DFT results

At the r2SCAN meta-GGA level, Bi2CuS5Sn (#36) shows a mean atoms-in-molecules (AIM) charge on Bi of 1.30 e, a mean atoms-in-molecules (AIM) charge on Cu of 0.57 e, a mean atoms-in-molecules (AIM) charge on Sn of 1.32 e and a mean atoms-in-molecules (AIM) charge on S of -0.90 e.

At the r2SCAN meta-GGA level, AgPd3Se6 (#11) shows a product of resistivity and electron mean free path along the least favourable axis of 499 ×10⁻¹⁶ Ω m².

At the r2SCAN meta-GGA level, CrCu2S8Ti3 (#166) shows a saturation magnetization of 0.033 T and a spin polarization of the density of states at the Fermi level of 40 %.

At the r2SCAN meta-GGA level, CuGa3Yb (#12) shows an optical reflectivity R at 450 nm of 52 %, an optical reflectivity R at 550 nm of 58 %, an optical reflectivity R at 633 nm of 54 % and an optical reflectivity R at 650 nm of 53 %.

According to r2SCAN meta-GGA, Sr3MgAu3 (C2/m) has a density of states at the Fermi energy including spin-orbit interaction of 0.51 per eV per atom.

According to r²SCAN+rVV10, PtS2 (#166) has a mean atomic volume of 22.2 Å3/atom. Experiment gives PtS2 (P-3m1) a volume of 18.26 Å³/atom (diffraction).

At the r²SCAN+rVV10 level, Cs2PaI2Br4 (C2/m) shows a Pa atomic magnetic moment μ(Pa) of 0.97 μB.

According to r²SCAN+rVV10, As3In4Te (#121) has a PDOS(EF) of indium 5s orbitals per eV per atom of In of 0.18, a PDOS(EF) of indium 5p orbitals per eV per atom of In of 0.17, a PDOS(EF) of arsenic 4s orbitals per eV per atom of As of 0.10, a PDOS(EF) of arsenic 4p orbitals per eV per atom of As of 0.14, a PDOS(EF) of tellurium 5s orbitals per eV per atom of Te of 0.056 and a PDOS(EF) of tellurium 5p orbitals per eV per atom of Te of 0.16.

According to r²SCAN+rVV10, AgBi2Sr (#139) has a ΔEf of -0.49 eV per atom.

According to r2SCAN meta-GGA, Ni2PdSb (#59) has a nickel electric field gradient (Vzz) of -0.68 ×10²¹ V/m², a η of the EFG at Ni of 0.17, an unsigned quadrupole coupling constant (QCC) of Ni of 2.66 MHz, a highest-frequency Ni NQR line of 1.34 MHz, a palladium electric field gradient (Vzz) of -1.51 ×10²¹ V/m² and a η of the EFG at Pd of 0.38.

According to r2SCAN meta-GGA, Ca2YAl (P4mm) has a ΔEf of -0.14 eV per atom.

At the r²SCAN+rVV10 level, Br8PuSn2Tl (#10) shows a hole effective mass along a direction 5° from [101] of 22 m₀.

At the r2SCAN meta-GGA level, MoB (I41/amd) shows a number of 4d electrons per molybdenum atom in filled states of 5.1, a centroid of the occupied Mo 4d PDOS (EF = 0) of -3.86 eV, a number of 2p electrons per boron atom in filled states of 2.4 and a centroid of the occupied B 2p PDOS (EF = 0) of -5.49 eV.

According to r2SCAN meta-GGA, CaGa2Y2 (#127) has a PDOS(EF) of calcium 3d orbitals per eV per atom of Ca of 0.38, a PDOS(EF) of yttrium 4d orbitals per eV per atom of Y of 0.77, a PDOS(EF) of gallium 4s orbitals per eV per atom of Ga of 0.007 and a PDOS(EF) of gallium 4p orbitals per eV per atom of Ga of 0.44.

At the r²SCAN+rVV10 level, Cs3GaP2 (#14) shows an electron mass parallel to the b-axis of 0.34 m₀, an effective electron mass at 2° to the ab-plane normal of 0.37 m₀ and an electron effective mass in a direction tilted 2 degrees from the a axis of 0.57 m₀.

According to HSE06 hybrid DFT, Nb2Ru2SbAs (Pm) has a computed lowest direct bandgap of 1.40 eV, a computed band-gap energy (incl. SOC) of 0.94 eV and a computed lowest direct energy gap with spin–orbit effects of 1.39 eV.